Computed values

## Fe3 Ga2 Mn1 (C2/c)
r2SCAN meta-GGA results
K_0: 136 GPa

## SrTeO3 (P21/c)
r2SCAN meta-GGA results
K_0: 48 GPa

## Sc2Th2CN3 (R-3m)
r2SCAN meta-GGA results
K_0: 165 GPa

## 2H-MoTe2 (P63/mmc)
r2SCAN meta-GGA results
K_0: 27 GPa
measured: bulk modulus 39.41 GPa (powder, synchrotron X-ray diffraction in a diamond anvil cell)